Simulation summary

According to DFT-PBEsol, K₅AgO₂Po (space group P4/mmm, tetragonal) has a bulk modulus of 23 GPa. At the DFT-r2SCAN level, GaAs (gallium arsenide) (space group P6₃/mmc, hexagonal) shows a bulk modulus of 80 GPa. As measured, GaAs (zincblende, F-43m) has a bulk modulus of 75.3 GPa. At the DFT-PBEsol level, Mn₅In₂Al (space group I4/mmm, tetragonal) shows a bulk modulus of 142 GPa. At the PET-OMAD-S (machine-learned potential) level, SrCa₂In₂As₄ (space group P1, triclinic) (P1 order) shows a bulk modulus of 32 GPa. According to PET-MAD-S 1.6 (machine-learned potential), Cs3Au2I (space group C2/m) (C2/m order) has a bulk modulus of 9 GPa. According to DFT-PBEsol, LaYO₂Te (space group I4mm, tetragonal) has a bulk modulus of 79 GPa. At the SevenNet-l3i5 (machine-learned potential) level, MnRhPd6 (space group P4/mmm) shows a bulk modulus of 159 GPa. At the PET-MAD-S 1.6 (machine-learned potential) level, Nb6GaBi (space group Pm-3) (remark: doubtful: the cell is unstable against strain in DFT) shows a bulk modulus of 145 GPa. At the EAM (force field) level, Fe₃Ni₅ (space group P4/mmm, tetragonal) shows a bulk modulus of 150 GPa. According to CHGNet 0.3.0+D3(BJ) (machine-learned potential), CaBr₂ (calcium bromide) (space group Pnma, orthorhombic) (remark: doubtful: it relaxed to a cell whose proportions differ from the given one's by over 8%) has a bulk modulus of 16 GPa. According to DFT-PBEsol, RbHg₂GaTe₄ (space group I222, orthorhombic) (on the lattice of RbHg2InTe4) has a bulk modulus of 12 GPa. According to DFT-r2SCAN, MgNb2C (space group R3m) has a bulk modulus of 131 GPa. According to DFT (LDA), CsCl-type plutonium monoselenide has a bulk modulus of 96 GPa. Measurements on PuSe (Fm-3m) find a bulk modulus of 98 GPa (high-pressure experiment). According to MACE-MPA-0 (machine-learned potential), La₃Sb₂Te (space group P3̄m1, trigonal) has a bulk modulus of 50 GPa. According to DFT-PBEsol, IrNiCu₂ (space group C2/m, monoclinic) has a bulk modulus of 234 GPa. According to PET-OMat-S (machine-learned potential), CoCu₇ (space group Fm3̄m, cubic) (remark: not the ground state) has a bulk modulus of 147 GPa.